TiVO4 (I-4m2), -3.6% uniaxial strain along [001], other dimensions held by DFT (PBE) => largest on-site spin moment 0.934 Bohr magnetons, strain energy per atom 8.088 meV per atom, σ (uniaxial, tension positive) -6.051 GPa
In$_4$AlGaSb$_6$ (P3m1, #156) by DFT (PBE) => volume per atom 34.4 A^3/atom
ScPb$_2$BiO$_6$ (Amm2, #38) by HSE06 hybrid DFT => calculated direct band gap 0.637 eV
AsAlN2 (P3m1) by DFT (PBEsol) => volume per atom 13.6 A^3/atom
BiFeO$_3$ (R3m, #160), under 8 GPa pressure by DFT (PBEsol) => D(E) averaged from about 0.2 eV below to about 0.2 eV above E$_F$ 0.576 states/eV per atom, spin polarisation in the vicinity of the Fermi level -68.52 %, largest on-site spin moment 2.251 Bohr magnetons [measured: BiFeO3 (R3c) at ambient pressure: ordered moment 3.75 μB (for Fe)]
CaZrPd$_4$P$_4$ (C2/m, #12), (100) biaxial strain, ε$_∥$ = +1%, ε$_⊥$ = 0 by r2SCAN meta-GGA => ⟨d$_{NN}$⟩ 2.446 angstrom, shortest Ca–neighbor distance in the first coordination shell 3.120 angstrom, maximum first-shell Ca–neighbour separation r$_{max}$ 3.250 angstrom
Li$_2$TaNbO$_6$ (R3, #146), uniaxial [0001] strain of +3.6% by DFT (PBEsol) => cell parameter a 5.085 angstrom, unit-cell parameter c 14.29 angstrom, density 5.976 g/cm3, ⟨d$_{NN}$⟩ 1.928 angstrom, shortest Ta–neighbor distance in the first coordination shell 1.903 angstrom, maximum first-shell Ta–neighbour separation r$_{max}$ 2.108 angstrom
B2 ZrRu (Pm$\bar{3}$m, #221), under 2 GPa pressure by WC => calculated VBM–CBM gap 0.00 eV
MgZnO2 (R3m), -2.25% biaxial strain in the (10-10) plane by DFT (PBEsol) => lowest Γ-point phonon frequency excluding acoustic modes (imaginary reported as negative) 107.5 cm^-1
Ag$_3$Sn (Pm$\bar{3}$m, #221) by DFT (PBE) => elastic-constant Debye temperature T$_D$ 183.8 K
Pb$_2$TiHfO$_6$ (P4/mmm, #123) by SevenNet-0 (machine-learned potential) => lowest Γ-point phonon frequency excluding acoustic modes (imaginary reported as negative) -252.5 cm^-1
cubic ReO$_3$, +0.5% (110) biaxial strain by PW91 => calculated VBM–CBM gap 0.00 eV [measured: unstrained ReO3 (Pm-3m): band gap 0 eV (a metal, no gap)]
In$_2$GaAlO$_6$ (P$\bar{6}$m2, #187), +2% (0001) biaxial strain by MACE-MPA-0 (machine-learned potential) => lowest Γ-point phonon frequency excluding acoustic modes (imaginary reported as negative) 87.32 cm^-1
Cd3ZnSe4 (Pc) by DFT-LDA => conduction-band effective mass 0.04 mₑ
NiTa$_2$O$_6$ (P$\bar{1}$, #2), (001) biaxial strain, ε$_∥$ = +2%, ε$_⊥$ = 0 by PET-OMat-S (machine-learned potential) => strain energy per atom 5.224 meV per atom, average in-plane stress (tensile positive) 2.922 GPa
SnSi$_3$CGe$_3$ (Pm, #6), +2% (001) biaxial strain by DFT (PBEsol) => volume per atom 20.3 A^3/atom
Ru$_5$Pt$_3$Ag$_2$ (Cmmm, #65), uniaxial [100] strain of -1.5% by DFT (PBE) => volume per atom 15.0 A^3/atom
wurtzite ZnSe (P6$_3$mc, #186) by DFT-LDA => G$_{VRH}$ 30.62 GPa, polycrystalline Young's modulus (Hill) 80.33 GPa, single-crystal elastic constant C11 114.5 GPa, single-crystal elastic constant C12 54.57 GPa, single-crystal elastic constant C13 41.56 GPa [measured: ZnSe (F-43m): shear modulus 29.1 GPa, Young's modulus 67.2 GPa (polycrystal, 298 K, chemical vapour deposited)]
tetragonal K$_2$SnCl$_6$, uniaxial [001] strain of +3% by DFT (PBE) => strain energy per atom 0.822 meV per atom, σ (uniaxial, tension positive) 0.349 GPa
TaNbCo4 (F-43m) by MACE-MPA-0 (machine-learned potential) => G$_{VRH}$ 77.16 GPa, polycrystalline Young's modulus (Hill) 209.1 GPa, single-crystal elastic constant C11 331.0 GPa, single-crystal elastic constant C12 195.2 GPa, single-crystal elastic constant C44 84.03 GPa
SnSe$_2$, sheet, isotropic in-plane strain of -1.5% by HSE06 hybrid DFT => calculated VBM–CBM gap 1.41 eV
LiAlO$_2$ (P3m1, #156) by DFT (PBE) => volume per atom 10.3 A^3/atom [measured: LiAlO2 (P41212): volume 10.52 Å³/atom (diffraction)]
InGaS$_2$, sheet by DFT (PBE) => CBM depth below vacuum 4.43 eV
PbCdSeTe (R3m) by DFT-LDA => incompressibility 60 GPa